PBE+U run on Tl3CoF6 in I4/mmm finished: max. atomic spin moment ms = 3.240 μB
r2SCAN run on orthorhombic Sn₄S₂SeTe in No. 47 finished: theoretical VBM–CBM gap = 0.00 eV
PBE run on monoclinic CoPtGeSi in No. 6, -0.75% biaxial strain in the (001) plane finished: cell length a = 5.326 angstrom, b-axis lattice constant = 3.502 angstrom, cell length c = 6.107 angstrom, crystal density = 10.34 g cm⁻³, mean NN distance = 2.379 angstrom, minimum first-shell coordination distance d_min of Ge = 2.379 angstrom
LDA run on cubic Na₂O in No. 224 finished: cell volume per atom = 19.8 Å³/atom [observed: Na2O (Fm-3m): volume 14.25 Å³/atom (diffraction)]
PBE run on rhombohedral CaMgS₂ in No. 166 finished: cell volume per atom = 20.5 Å³/atom
r2SCAN run on TiW in R3 finished: cell length a = 7.174 angstrom, cell length c = 8.782 angstrom, crystal density = 11.79 g cm⁻³, mean NN distance = 2.590 angstrom, minimum distance from W to any other atom = 2.518 angstrom
SCAN run on BiIn₂SbTe₆, two-dimensional crystal finished: valence band maximum below the vacuum level = 5.33 eV
PET-OMat-S (machine-learned potential) run on hexagonal TiMoN₂ in No. 194 finished: cell volume per atom = 9.9 Å³/atom
PET-OMat-S (machine-learned potential) run on Cd5Al3 in Amm2, -1.5% biaxial strain in the (001) plane (remark: doubtful) finished: cell volume per atom = 21.1 Å³/atom
PBEsol run on Pb2HfSnO6 in P4/mmm finished: E_form = -2.02 eV/atom
PBEsol run on cubic Co₂ZnC in No. 225 finished: crystal density = 8.619 g cm⁻³, mean NN distance = 2.303 angstrom, cell length a = 5.319 angstrom, average distance from the C site to its 8 nearest neighbors = 2.303 angstrom
PET-OMat-S (machine-learned potential) run on tetragonal PbAl₂SnO₆ in No. 123 finished: softest optical mode frequency at q = 0 (negative if unstable) = -189.5 cm-1